{"compound": "PdCd3", "space_group": "Pm-3m", "method": "DFT (PBEsol)", "remark": "doubtful", "DOS within ~0.2 eV of E_F [states/eV per atom]": 0.306}
{"compound": "ZrRuSi4", "space_group": "Amm2", "method": "DFT (PBE)", "remark": "doubtful: it includes the strain energy of another functional's geometry", "ΔE_f [eV/atom]": -0.43}
{"compound": "NbSiC2", "space_group": "P3m1", "method": "PET-OMAD-S (machine-learned potential)", "remark": "without LO-TO splitting", "ω_max(Γ) [cm-1]": 776}
{"compound": "tetragonal AlPSr", "space_group": "P4/nmm", "method": "DFT (PBE)", "average volume per atom [Å^3/atom]": 27.3}
{"compound": "rhombohedral C", "space_group": "R-3m", "system": "-0.5% [1-100] uniaxial strain", "method": "vdW-DF2", "strain-induced change in total energy [meV per atom]": 0.672, "σ (uniaxial, tension positive) [GPa]": -4.750}
{"compound": "trigonal SeTeZn2", "space_group": "P3m1", "method": "SevenNet-0 (machine-learned potential)", "lowest optical phonon frequency at Γ (imaginary shown as negative) [cm-1]": 44.06}
{"compound": "tetragonal Ge3Si", "space_group": "P-4m2", "method": "revPBE", "isotropic shear modulus μ (Hill approximation) [GPa]": 51.33, "VRH-averaged elastic modulus E [GPa]": 120.9, "second-order elastic constant C11 [GPa]": 130.7, "second-order elastic constant C12 [GPa]": 16.65, "second-order elastic constant C13 [GPa]": 39.13, "second-order elastic constant C33 [GPa]": 112.1}
{"compound": "rhombohedral GeRu4Si3", "space_group": "R3", "method": "HSE06 hybrid DFT", "calculated lowest direct band-gap energy E_dir [eV]": 0.778}
{"compound": "monoclinic PdSSe", "space_group": "P21/c", "system": "-0.5% [001] uniaxial strain", "method": "r2SCAN+rVV10", "remark": "without LO-TO splitting", "ω_max(Γ) [cm-1]": 445}
{"compound": "HfTi3Si3Ge", "space_group": "Pm", "system": "+2% uniaxial strain along [001], other dimensions held", "method": "DFT (PBE)", "mean nearest-neighbor separation [angstrom]": 2.547, "minimum first-shell coordination distance d_min of Si [angstrom]": 2.425, "d_max from Si to its first coordination shell [angstrom]": 2.887}
{"compound": "ZrPtS4", "space_group": "P2/m", "system": "-1% biaxial strain in the (100) plane", "method": "PBE+D3(BJ)", "average volume per atom [Å^3/atom]": 19.4}
{"compound": "wurtzite AsGa", "space_group": "P63mc", "method": "DFT (PBEsol)", "remark": "without LO-TO splitting", "ω_max(Γ) [cm-1]": 263, "measured": "AsGa (P63mc): highest zone-centre phonon 267 cm⁻¹ (nanostructure, Raman scattering at room temperature)"}
{"compound": "orthorhombic O4SiSn", "space_group": "Cmmm", "system": "+1% [100] uniaxial strain", "method": "DFT-LDA", "strain-induced change in total energy [meV per atom]": 1.237, "σ (uniaxial, tension positive) [GPa]": 4.236}
{"compound": "monoclinic Cs4F5Rb", "space_group": "C2/m", "method": "rev-vdW-DF2", "remark": "doubtful: it includes the strain energy of another functional's geometry", "ΔE_f [eV/atom]": -2.79}
{"compound": "SSeSn", "system": "two-dimensional crystal", "method": "RPBE", "remark": "doubtful", "VBM depth below vacuum [eV]": 6.35}
{"compound": "cubic In2MgO4", "space_group": "Fd-3m", "system": "with the lattice vectors of CdIn2O4", "method": "HSE06@PBE", "calculated lowest direct band-gap energy E_dir [eV]": 2.985}
{"compound": "monoclinic AuCoSb4", "space_group": "C2/m", "method": "vdW-DF2", "DOS within ~0.2 eV of E_F [states/eV per atom]": 0.718}
{"compound": "tetragonal CaClF", "space_group": "P4/nmm", "system": "under biaxial strain of -0.75% in the (001) plane", "method": "MACE-MPA-0 (machine-learned potential)", "strain-induced change in total energy [meV per atom]": 0.519, "avg. in-plane stress (+ = tension) [GPa]": -0.638}
{"compound": "InHgAsS3", "space_group": "Cc", "system": "-0.75% biaxial strain in the (001) plane", "method": "HSE06@PBE", "calculated VBM–CBM gap [eV]": 1.44}
{"compound": "AuGaS3", "space_group": "Cc", "method": "DFT-LDA", "remark": "doubtful: it includes the strain energy of another functional's geometry", "ΔE_f [eV/atom]": -0.31}
{"compound": "cubic Cu2Nb", "space_group": "Fd-3m", "method": "DFT (PBE)", "average volume per atom [Å^3/atom]": 13.8}
{"compound": "orthorhombic TaW", "space_group": "Cmmm", "system": "under biaxial strain of -3.6% in the (100) plane", "method": "CHGNet 0.3.0 (machine-learned potential)", "lowest optical phonon frequency at Γ (imaginary shown as negative) [cm-1]": 54.75}
{"compound": "zinc-blende GaN", "space_group": "F-43m", "method": "AM05+SOC", "average volume per atom [Å^3/atom]": 11.3, "measured": "GaN (P63mc): volume 11.52 Å³/atom (diffraction)"}
{"compound": "layered perovskite MoO4Sr2", "space_group": "I4/mmm", "system": "+1.2% [110] uniaxial strain", "method": "DFT (PBEsol)", "average volume per atom [Å^3/atom]": 13.8}
{"compound": "tetragonal O6PbSrTi2", "space_group": "P4/mmm", "system": "under biaxial strain of -0.75% in the (001) plane", "method": "r2SCAN meta-GGA", "strain component in the direction normal to (001) [%]": 0.544}
{"compound": "LaRh2InSn", "space_group": "I4mm", "method": "LAK", "DOS within ~0.2 eV of E_F [states/eV per atom]": 0.486}
{"compound": "orthorhombic GeSi", "space_group": "Pnma", "system": "+2% [010] uniaxial strain", "method": "MACE-MPA-0 (machine-learned potential)", "strain-induced change in total energy [meV per atom]": 3.306, "σ (uniaxial, tension positive) [GPa]": 2.405}
{"compound": "Mg2ScTa", "space_group": "Pmm2", "method": "DFT (PBEsol)", "average volume per atom [Å^3/atom]": 20.1}
{"compound": "rhombohedral Mn2O6TiZr", "space_group": "R3", "method": "HSE06 hybrid DFT", "remark": "not the ground state", "net spin moment [μB/atom]": 1.00}
{"compound": "rock-salt AlAs", "space_group": "Fm-3m", "method": "DFT-LDA", "remark": "doubtful: it includes the strain energy of another functional's geometry", "energy difference ΔE with respect to the zincblende phase [meV per atom]": 209.4}
{"compound": "tetragonal GeO8Si2Zr", "space_group": "I-4m2", "method": "SevenNet-0 (machine-learned potential)", "ΔE_f [eV/atom]": -2.46}
{"compound": "rhombohedral SSb2SeTe", "space_group": "R3m", "method": "PBE+D3(BJ)", "calculated VBM–CBM gap [eV]": 0.52}